formula, space group, system, theory, calculated band gap [eV], observed
cubic PoSe3, "Im-3m, No. 229", "(001)-oriented surface, 11.7 Å film", HSE12s, 0.00, -
triclinic CuNbO3 (copper niobium oxide), "P-1, No. 2", "(010)-oriented surface, 9.0 Å film", HISS, 2.95, bulk CuNbO3 (C2/m): optical gap 2.0 eV (at an unstated temperature)
Ti5In2Bi, I4/mmm, "(100) surface, 10.4 Å film", LDA, 0.00, -
orthorhombic ZnVO3 (zinc vanadium oxide), "Pnma, No. 62", "(100)-oriented surface, 10.2 Å film", HSE06, 0.89, -
tetragonal Ti-V compound TiV2, "I4/mmm, No. 139", "(110)-oriented surface, 6.4 Å film", HSEsol, 0.00, -
hexagonal MoTe2 (molybdenum telluride), "P63mc, No. 186", "freestanding sheet, 2 layers", HSE06, 1.49, "MoTe2 (phase not stated): optical gap 1.1 eV (monolayer, approximate optical transition energy)"
cubic MnRhCoSi (manganese rhodium cobalt silicide), "F-43m, No. 216", "(110)-oriented surface, 6.1 Å film", HSE06, 0.00, -
trigonal Pt-Ni-Cu-Al compound PtNi3Cu2Al4, "P3m1, No. 156", "(11-20)-oriented surface, 8.0 Å film", HISS, 0.00, -
monoclinic AgGaOS, "P21/c, No. 14", "(001)-oriented surface, 5.8 Å film", HISS, 3.53, -
monoclinic Cs3BAs2, "C2/c, No. 15", -, LDA, 1.28, Cs3BAs2 (monoclinic): band gap 1.8 eV (single crystal)
monoclinic Ni-Cu-Sn compound NiCu2Sn4, "C2/m, No. 12", "(010)-oriented surface, 8.2 Å film", vdW-DF2, 0.00, -
AgTlO2, R-3m, "(11-20) surface, 8.6 Å film", HSE06, 0.91, -
tetragonal Ta-W compound Ta3W, "P4/mmm, No. 123", -, r2SCAN, 0.00, -
rhombohedral Ca-Ag-Zn-Ga compound CaAg4ZnGa2, "R-3m, No. 166", "(10-10)-oriented surface, 6.4 Å film", HISS, 0.00, -
orthorhombic YRu2CP, "Cmcm, No. 63", "(100)-oriented surface, 5.6 Å film", r2SCAN+SOC, 0.00, -
Ta8Nb, I4/mmm, "(110) surface, 13.9 Å film", PBEsol, 0.00, -
monoclinic Hf2Ta2GaSi (hafnium tantalum gallium silicide), "C2, No. 5", -, HSE06, 0.00, -
tetragonal LaAuN (lanthanum gold nitride), "P4/nmm, No. 129", "(100)-oriented surface, 7.3 Å film", HSE06, 0.00, -
Co-Pt-Cu-Al compound CoPtCuAl5, -, "slab cut parallel to the (110) plane, about 8 Å thick", PBEsol, 0.00, -
trigonal In2Al2P3As, "P3m1, No. 156", "(11-20)-oriented surface, 6.1 Å film", HSE06, 1.85, -
trigonal Y-Au-Zn compound Y3AuZn2, "P-3m1, No. 164", "(11-20)-oriented surface, 7.5 Å film", r2SCAN+SOC, 0.00, -
trigonal GaAlNP, "P3m1, No. 156", "(11-20)-oriented surface, 7.0 Å film", HSE06+D3(BJ), 2.02, -
monoclinic Sr4SnPbS6 (strontium tin lead sulfide), "C2, No. 5", -, SCAN+rVV10, 2.43, -
orthorhombic GaO (gallium oxide), "Immm, No. 71", "(010)-oriented surface, 4.0 Å film", HISS, 4.24, -